Simulation summary

compound, space group, system, functional, remark, result, experiment
ordered AlP0.5As0.5, R3m, +1.5% uniaxial strain along [0001], LDA, -, calculated minimum direct band gap 2.206 eV, -
delafossite AlCuO2, R-3m, +1.6% biaxial strain in the (0001) plane, PBEsol, without LO-TO splitting, highest phonon wavenumber at q = 0 (without LO–TO splitting) 744 cm-1, "unstrained AlCuO2 (rhombohedral delafossite, R-3m): highest zone-centre phonon 767.2 cm⁻¹ (Raman spectroscopy)"